Computed values

- V-Cu compound VCu8 in #139, under uniaxial strain of +4.5% in the [001] direction, other dimensions fixed: r2SCAN (remark: not the ground state) net magnetic moment 0.32 μB per atom
- titanium tungsten chromium nitride (TiW2CrN4) in #156, ordered, space group P3m1, 4% unlike pairs: HSE06 net magnetic moment 0.42 μB per atom
- Nb-Co-Al compound Nb3Co2Al3 in #189: r2SCAN net magnetic moment 0.28 μB per atom
- Cr3FeCo4 in I4/mmm, +1.5% biaxial strain in the (001) plane: r2SCAN (remark: doubtful) net magnetic moment 0.00 μB per atom
- B2 iron rhodium in #221: LDA net magnetic moment 2.00 μB per atom [lab value: saturation moment per atom = 1.85 μB (CsCl-type, polycrystal, 52.0 at.% Rh; high-temperature ferromagnetic phase, extrapolated to 0 K, magnetization)]
- Co2Ag3Ru3 in Amm2: HSE06 net magnetic moment 1.16 μB per atom
- lanthanum ruthenium vanadium silicide (LaRuVSi2) in #119: PBEsol net magnetic moment 0.12 μB per atom
- hexagonal Laves phase Mn2Co3Ge: PBEsol net magnetic moment 1.65 μB per atom
- platinum copper fluoride (PtCuF4) in #71, -1.5% uniaxial strain parallel to [100]: r2SCAN+D3(BJ) net magnetic moment 0.10 μB per atom
- L12 PtNi3 in Pm-3m, +2% biaxial strain in the (111) plane: LDA net magnetic moment 0.57 μB per atom [lab value: unstrained PtNi3 (Cu3Au type, Pm-3m): saturation moment per atom = 0.415 μB (0 K, ordered state)]
- Co-Pd compound CoPd in #166, P = 10 GPa: LDA net magnetic moment 1.03 μB per atom [lab value: CoPd (Fm-3m) at ambient pressure: saturation moment per atom = 1.16 μB (extrapolated to 0 K and infinite field, magnetic induction)]
- Pt2Ni9Ge in P4/mmm: r2SCAN net magnetic moment 0.51 μB per atom
- Mo-Co compound Mo6Co7 in #166, P = 1.5 GPa: PBEsol net magnetic moment 0.14 μB per atom
- manganese cobalt germanide (MnCoGe) in #107: PBEsol+SOC net magnetic moment 0.97 μB per atom [lab value: MnCoGe (Pnma): saturation moment per atom = 1.29 μB (polycrystal, 2 K, magnetometry to 7 T)]
- Au-Mn compound Au2Mn in #139: HSE06 net magnetic moment 1.45 μB per atom [lab value: saturation moment per atom = 1.16 μB (tetragonal, in a saturating field, field-induced ferromagnetic state, extrapolated to infinite field and 0 K, magnetization)]
- Y-Mn-Co compound YMn2Co2 in #139, using the YTi2Co2 cell parameters: PBEsol net magnetic moment 1.22 μB per atom
- NpRu2Si2 in I4/mmm: PBEsol net magnetic moment 0.69 μB per atom
- rubidium molybdenum bromide (Rb2MoBr6) in #225: PBEsol net magnetic moment 0.22 μB per atom
- V-Sn compound VSn4 in #121, +1% uniaxial strain parallel to [100]: PBEsol net magnetic moment 0.00 μB per atom
- V-Cd compound VCd3 in #221, under uniaxial strain of -1.5% in the [110] direction, other dimensions fixed: PBEsol+SOC (remark: not the ground state; doubtful: the run may have ended in a false, metastable or unconverged electronic or spin state) net magnetic moment 0.32 μB per atom
- Ti-V-Ag compound Ti5VAg8 in #65, biaxial ε_∥ = +1.2%, (001) plane: PBEsol (remark: not the ground state) net magnetic moment 0.14 μB per atom
- Co-Ag-Cu compound Co3Ag2Cu2 in #107: v2-sregTM net magnetic moment 0.74 μB per atom
- Hf-Mn-Fe compound Hf4MnFe3 in #123, P = 8 GPa: revTPSS net magnetic moment 0.02 μB per atom
- magnesium manganese selenide (MgMnSe2) in #115, P = 6 GPa: PBEsol net magnetic moment 1.25 μB per atom